First-principles data

Calculations on tin(IV) oxide (SnO2) in #9 with MACE-MPA-0+D3(BJ) (machine-learned potential) yield a V/N of 21.7 A^3/atom. As measured, SnO2 (P42/mnm) has a volume of 11.92 Å³/atom (diffraction).

Calculations on α-Al4SiC4 ([1-100] axis strained uniaxially by +1%) with r2SCAN yield a V/N of 11.3 A^3/atom. Experiment gives unstrained Al4SiC4 (P63mc) a volume of 11.20 Å³/atom (298 K, diffraction).

Calculations on ZrNbAl4 in P6/mmm with LDA yield a V/N of 16.5 A^3/atom.

With r2SCAN, we obtain for scandium indium bismuth oxide (ScInBiO2) in #107 a V/N of 18.3 A^3/atom.

Calculations on Sn2GeSiO8 in #12 with PET-OMAD-S (machine-learned potential) yield a V/N of 10.3 A^3/atom.

With N12, we obtain for Rb2K2Ag2AsP in #6 a V/N of 30.3 A^3/atom.

With rSCAN, we obtain for Nb3Pd intermetallic in #223 a V/N of 17.2 A^3/atom.

Calculations on Al4GeHfO10 in #38 (at 10 GPa) with r2SCAN yield a V/N of 10.0 A^3/atom.